Computed values

sulvanite-type copper tantalum sulfide by r2SCAN -> heat of formation -0.72 eV atom⁻¹
Nb1 P1 Ru1 (Pnma, No. 62) by r2SCAN -> heat of formation -0.93 eV atom⁻¹
O7 Pb1 W2 (Cmc21, No. 36) by HSE06+D3 -> heat of formation -1.80 eV atom⁻¹
Ba2 Na5 Sb3 (I4/mmm, No. 139) by r2SCAN -> heat of formation -0.85 eV atom⁻¹
dilithium tungstate (I-42d, No. 122) by r2SCAN -> heat of formation -2.40 eV atom⁻¹; vs experimental value: Li2WO4 (hexagonal, R-3): formation enthalpy -1603.7 kJ/mol, or -2.3745 eV/atom (298 K)
Au4 Te4 Ti1 (P-43m, No. 215) by r²SCAN+rVV10 -> heat of formation -0.18 eV atom⁻¹
Lu5Ir2 (C2/c) by r2SCAN -> heat of formation -0.75 eV atom⁻¹
Bi1 Cl2 La1 O2 (P21/m, No. 11) by r2SCAN -> heat of formation -2.48 eV atom⁻¹
NiThN2 (P4/mmm) by r2SCAN -> heat of formation -1.06 eV atom⁻¹
Lu1 Na1 Te2 (P-3m1, No. 164) by r2SCAN -> heat of formation -1.49 eV atom⁻¹
Ag1 Ir1 La1 Sn2 (P4/nmm, No. 129) by r2SCAN -> heat of formation -0.62 eV atom⁻¹
Li2 Mg1 N4 Ti2 (P-4m2, No. 115) by r2SCAN -> heat of formation -1.23 eV atom⁻¹
Ni3GaSb (P-6m2) by r2SCAN -> heat of formation -0.31 eV atom⁻¹
K2 O6 Te1 Zr1 (R3, No. 146) by r2SCAN -> heat of formation -2.23 eV atom⁻¹
fluorite-type AuGa2 by PBE -> heat of formation -0.24 eV atom⁻¹
scheelite-type thallium(I) pertechnetate by r²SCAN+rVV10 -> heat of formation -1.47 eV atom⁻¹
Ca1 Pd1 Pt1 Si2 (I4mm, No. 107) by r2SCAN -> heat of formation -0.78 eV atom⁻¹
cupric dichromate (P-1, No. 2) by r²SCAN+U -> heat of formation -1.43 eV atom⁻¹
Al6 C3 N2 (R-3m, No. 166) by HSE06 -> heat of formation -0.56 eV atom⁻¹
cubic NiP2 (Pa-3), no spin by r2SCAN -> heat of formation -0.43 eV atom⁻¹; vs experimental value: NiP2 (C2/c): formation enthalpy -129 kJ/mol (powder, thermochemical tables)
Pt1 Rb1 (P63/mmc, No. 194) by PBE -> heat of formation 0.01 eV atom⁻¹
Ba1 Ga1 In1 O4 (Pnma, No. 62) by r²SCAN+rVV10 -> heat of formation -2.25 eV atom⁻¹
B1 yttrium monoselenide by r2SCAN -> heat of formation -2.01 eV atom⁻¹
Cu1 La1 Te2 (Pnma, No. 62) by r2SCAN -> heat of formation -1.14 eV atom⁻¹
Ac1 Ag1 Si1 (I41md, No. 109) by r2SCAN -> heat of formation -0.54 eV atom⁻¹
K2Na5O2Br3 (I4/mmm) by PBEsol -> heat of formation -1.45 eV atom⁻¹
gadolinium molybdate (Pba2, No. 32) by r2SCAN -> heat of formation -2.69 eV atom⁻¹
Sb3 Sn1 Th1 (P4/nmm, No. 129) by r²SCAN+rVV10 -> heat of formation -0.52 eV atom⁻¹
Cl2 S2 W1 (C2/m, No. 12) by r²SCAN+rVV10 -> heat of formation -0.67 eV atom⁻¹
tetragonal rubidium tantalate by r2SCAN -> heat of formation -2.83 eV atom⁻¹
In1 Pd2 Zr1 (Fm-3m, No. 225) by r2SCAN -> heat of formation -0.75 eV atom⁻¹
Cs1 Hf3 N5 Zr1 (Pm, No. 6), without spin polarization by r²SCAN+rVV10 -> heat of formation -1.72 eV atom⁻¹